Calculated properties

ordered W0.25Mo0.75O3 [Cm] | PBE (remark: doubtful: it includes the strain energy of another functional's geometry) | heat of formation: -1.9 eV atom⁻¹
Cr2VTe4 [C2/m], (001)-oriented surface, 12.3 Å thick film | PBE | density of states within about 0.2 eV of the Fermi energy: 0.540 states/eV per atom | electron spin polarization in an energy window around E_F: 81.96 % | largest local magnetic moment (spin contribution): 3.493 μB
MoCoNiSi3 [R3m], (11-20)-oriented surface, 5.7 Å thick film | PET-OMat-S (machine-learned potential) | surface energy σ: 1.8 J/m²
InCl [Cmcm], (001) surface, 13.4 Å film | HSE06@PBE | E_vac − E_CBM: 3.1 eV
HfWCN [P3m1] | PBE | density of states within about 0.4 eV of the Fermi energy: 0.369 states/eV per atom
Ba2TiSnO6 [P4/mmm] | rigid-ion Morse (force field) | average volume per atom: 13 Å3/atom
FeCo3 [C2/c], (001) surface, 6.1 Å film | AM05 (remark: doubtful: it includes the strain energy of another functional's geometry) | surface energy σ: 2.8 J/m²
ScInAl2O6 [P-3m1] | SevenNet-l3i5 (machine-learned potential) | lowest Γ-point phonon frequency excluding acoustic modes (imaginary reported as negative): 108.4 cm-1
Pb6S5Se [P2/m], Ge substitutional on Pb (site 1 of 4), substituted fraction x = 1/12 | optB88-vdW (remark: doubtful: it includes the strain energy of another functional's geometry) | energy of substitution: 0.9 eV
ordered MoS0.25Se1.75 [P3m1], neutral Mo vacancy (site 4 of 4), vs. pure elements, 36 atoms/cell | LDA (remark: doubtful: it includes the strain energy of another functional's geometry) | formation enthalpy: 5.7 eV
Ga3AlN4 [C2/m] | HSE06 | calculated direct band gap: 2.663 eV [measured: Ga3AlN4 (alloy, P63mc): band gap 3.95 eV (film, 106 nm, 300 K, spectroscopic ellipsometry)]
Cd5ZnSSe5 [P3m1], neutral Zn on the Se site (site 2 of 5), 36-atom simulation cell | PBE | avg. 1NN radial relaxation around the defect (+ outward, − inward): 0.070 Å | maximum change in position of a host atom: 0.213 Å
4H-ZnS, (10-10)-oriented surface, 6.7 Å thick film | HSE06@PBE | ionization potential: 6.8 eV [measured: ZnS (phase not stated): ionisation energy 7.5 eV]
NiAgIn4 [I422], (100)-oriented surface, 10.2 Å thick film | PBE | calculated band gap: 0.0 eV
ordered In0.5Ga0.5Se [P3m1], ultrathin sheet, 4 layers thick | LDA (remark: doubtful) | E_vac − E_CBM: 5.1 eV
Ag [Fm-3m] | SCC-DFTB (tight binding) | average volume per atom: 19 Å3/atom [measured: volume 16.87 Å³/atom (diffraction)]